First-principles data

Task: estimate the GFN1-xTB (tight binding) result for NiSi2 (Fm-3m).
Answer: cell volume per atom 15 Å³/atom
Measurements on NiSi2 (Fm-3m) find a volume of 13.17 Å³/atom (diffraction).

Task: estimate the DFT (r2SCAN) result for ZrTiN2 (P-6m2).
Answer: cell volume per atom 11 Å³/atom